Simulation summary

* monoclinic ordered In<sub>0.75</sub>Ga<sub>0.25</sub>As<sub>0.75</sub>P<sub>0.25</sub> [Cm]: M06-2X calculated electronic band gap 3.33 eV
* hexagonal TiSiC<sub>2</sub> [P6<sub>3</sub>mc]: GGA-PBEsol (remark: doubtful) hole eff. mass (directional harmonic avg.) 1.550 m_e
* cubic ordered Na<sub>0.25</sub>Li<sub>0.75</sub>TaO<sub>3</sub> [Im-3]: GGA-PBEsol Voigt–Reuss–Hill shear modulus 111.4 GPa, modulus of elasticity (Hill average) 265.4 GPa, C<sub>11</sub> 358.9 GPa, C<sub>12</sub> 35.81 GPa, C<sub>44</sub> 86.48 GPa
* tetragonal Ca<sub>2</sub>TiO<sub>4</sub> [P4<sub>1</sub>22]: N12 (remark: doubtful: it includes the strain energy of another functional's geometry) heat of formation -3.00 eV atom⁻¹
* rhombohedral BSiAsN<sub>4</sub> [R3]: PET-OMat-S (machine-learned potential) lowest optical phonon frequency at Γ (imaginary shown as negative) 154.4 1/cm
* TlSbSe [Cm]: r²SCAN+rVV10 calculated minimum vertical band gap 0.603 eV
* tetragonal Pb<sub>2</sub>CuInO<sub>3</sub>S [P4/nmm]: MACE-MPA-0 (machine-learned potential) (remark: doubtful: it relaxed to a cell whose proportions differ from the given one's by over 8%; without LO-TO splitting) top zone-centre optical mode 553 1/cm
* triclinic Zn<sub>3</sub>P<sub>2</sub>O<sub>8</sub> [P-1], -2.25% strain applied along the [010] axis: HSE06 hybrid DFT cell volume per atom 11.4 Å^3/atom [expt.: unstrained Zn3P2O8 (C2/c): volume 12.80 Å³/atom (diffraction)]
* monoclinic MoTlOCl<sub>4</sub> [C2], +1% strain applied along the [001] axis: TASK magnetization M 0.14 μB per atom
* monoclinic PbSn<sub>4</sub>ZnSe<sub>6</sub> [P2/m]: r2SCAN meta-GGA cell volume per atom 26.7 Å^3/atom
* tetragonal AgCuHgSnS<sub>4</sub> [I-4]: PET-OMAD-S (machine-learned potential) lowest optical phonon frequency at Γ (imaginary shown as negative) 28.97 1/cm
* tetragonal PbZn<sub>3</sub>Te<sub>4</sub> [I-42m]: HSE06 hybrid DFT heat of formation -0.46 eV atom⁻¹